Calculated properties

crystal & symmetry & system & theory & remark & result & experimental value \\
\hline
orthorhombic Br3Cs2IPt & Amm2 & I-site S, 1 of 4 replaced & r²SCANh & doubtful & theoretical widest gap near the Fermi level 1.440 eV & - \\
trigonal ordered Ga0.75Al0.25N & P3m1 & neutral native Ga interstitial, calculated in a cell of 32 atoms & revPBE+D3 & - & theoretical widest gap near the Fermi level 1.116 eV; theoretical gap between filled and empty levels 0.000 eV & Ga0.75Al0.25N (alloy, P63mc): band gap 3.95 eV (film, 106 nm, 300 K, spectroscopic ellipsometry) \\